| formula | space group | system | experiment | functional | remark | result |
|---|---|---|---|---|---|---|
| monoclinic LiZrAsO5 | C2/c, no. 15 | - | - | r2SCAN+rVV10 | - | heat of formation -2.49 eV per atom |
| tetragonal MnFe2Pd3 | P4/mmm, no. 123 | - | - | PBEsol+SOC | not the ground state | density of electronic states g(E) within roughly 0.2 eV on either side of the Fermi level 0.680 states/eV per atom; maximum local spin moment 3.655 Bohr magnetons; maximum absolute site-resolved orbital moment m_orb 0.068 Bohr magnetons |
| orthorhombic Ti2CuAl | Amm2, no. 38 | lattice fixed to that of Sc2CuAl | - | HSE06 | - | calculated bandgap 0.00 eV |
| V7Cr | I4/mmm | +1.5% biaxial strain in the (001) plane | - | PBEsol | - | density of electronic states g(E) within roughly 0.2 eV on either side of the Fermi level 1.586 states/eV per atom; E(ε) − E(0) 5.612 meV per atom; average in-plane stress (tensile positive) 4.356 GPa |
| hexagonal Y3Cu3SiGe2 | P-62m, no. 189 | - | - | PET-OMat-S (machine-learned potential) | - | heat of formation -0.65 eV per atom |
| orthorhombic K2Pt3Te4 | Fmmm, no. 69 | - | - | PET-MAD-S 1.6 (machine-learned potential) | - | atomic volume 30.6 A^3/atom |
| tetragonal Na2SbO3F | I4mm, no. 107 | - | - | r2SCAN | - | calculated E_g^dir 2.805 eV |
| tetragonal BaYF5 | P4/mmm, no. 123 | - | - | r2SCAN | - | unit-cell parameter a 3.859 Å; cell length c 6.627 Å; mass density 5.405 g cm⁻³; average nearest-neighbor distance 2.417 Å |
| cubic TaPtGa | F-43m, no. 216 | - | - | r2SCAN | - | average electron effective mass 0.22 m₀ |
| trigonal ZrTa2Rh9 | P-3m1, no. 164 | +2% strain along [11-20], no Poisson relaxation | - | HSE06 | - | calculated bandgap 0.00 eV |
| orthorhombic Mg2PtO4 | Pbam, no. 55 | - | - | r2SCAN+rVV10 | - | average electron effective mass 0.83 m₀ |
| fluorite-type CoSi2 | - | +4.5% [110]/[001] shear strain | - | HLE17 | - | calculated bandgap 0.00 eV |
| rhombohedral Cd5S4Se | R3m, no. 160 | under an applied pressure of 4 GPa | - | r2SCAN | - | atomic volume 24.5 A^3/atom |
| tetragonal AuGaSnS4 | I-4, no. 82 | - | - | RS-DDH | - | calculated E_g^dir 1.844 eV |
| hexagonal BaCaSe2 | P6_3/mmc, no. 194 | lattice fixed to that of BaCaS2 | - | r2SCAN | - | minimum optical phonon frequency ω_min at the Γ point (imaginary modes negative) 65.50 1/cm; one-third of the trace of the high-frequency dielectric tensor 5.365; mean long-wavelength refractive index 2.316; refractive index difference n_e − n_o 0.116 |
| 1T-HfS2 | - | +1.2% [1-100]/[11-20] shear strain | - | rev-vdW-DF2 | - | E(ε) − E(0) 0.568 meV per atom; shear stress 0.698 GPa |
| VPtGa2 | P4/mmm | - | - | PBEsol | - | bulk modulus B_0 180 GPa |
| rhombohedral LaAgNiZn | R3m, no. 160 | - | - | r2SCAN | - | phonon resistivity ρ_ph perpendicular to c at T = 300 K 20.91 μΩ·cm; c-axis ρ_e-ph at 300 K 53.92 μΩ·cm; electron-phonon interaction constant lambda 0.441; electron MFP at 300 K 5.578 nm |
| cubic Pb2AlNbO6 | Fm-3m, no. 225 | - | - | PBEsol | - | average electron effective mass 0.56 m₀ |
| trigonal HfTi2Pt9 | P-3m1, no. 164 | - | - | MACE-MPA-0 (machine-learned potential) | - | atomic volume 15.7 A^3/atom |
| Ba2Bi2O2Te3 | C2/m | - | - | optB86b-vdW | doubtful: it includes the strain energy of another functional's geometry | heat of formation -1.50 eV per atom |
| tetragonal CaAl2S4 | I422, no. 97 | lattice fixed to that of SrAl2S4 | CaAl2S4 (Fddd): optical gap 4.83 eV (at 13 K, by optical absorption, on a single crystal) | DD-RSH-CAM | - | calculated bandgap 5.15 eV |
| monoclinic Cs2OsO2F4 | C2/m, no. 12 | - | - | HSE06 | - | calculated bandgap 3.24 eV |
| Ag2In2S3Se | C2 | - | - | PBEsol | - | heat of formation -0.42 eV per atom |
| YInOSe2 | P4/nmm | - | - | MS1 | - | heat of formation -1.85 eV per atom |
| K2ZnPbO4 | P2/m | - | - | EV93 | - | calculated E_g^dir 1.647 eV |
| tetragonal TlNa2CuO2 | I4mm, no. 107 | - | - | r2SCANh | - | calculated bandgap 0.78 eV |
| cubic NaBaBi | F-43m, no. 216 | - | - | PBEsol+D3(BJ) | doubtful; without LO-TO splitting | top zone-centre optical mode 136 1/cm |
| Mg2Au4SeS7 | P1 | - | - | PET-OMat-S (machine-learned potential) | - | atomic volume 20.2 A^3/atom |
| rhombohedral Zn5S4Te | R3m, no. 160 | - | - | PET-MAD-S 1.6 (machine-learned potential) | - | elastic constant C44 27.73 GPa; Poisson's ratio (Voigt–Reuss–Hill average) 0.296; longitudinal wave speed c_L in a polycrystal 4.913 km s⁻¹; polycrystalline transverse sound velocity 2.643 km s⁻¹; elastic Debye temperature θ_D 317.2 K |
| Hf4Cr | I4/m | on the lattice of Ta4Cr | - | OFR2 | - | density of electronic states g(E) within roughly 0.2 eV on either side of the Fermi level 1.060 states/eV per atom |
| HfSe | P-6m2 | - | - | PET-OMAD-S (machine-learned potential) | without LO-TO splitting | top zone-centre optical mode 225 1/cm |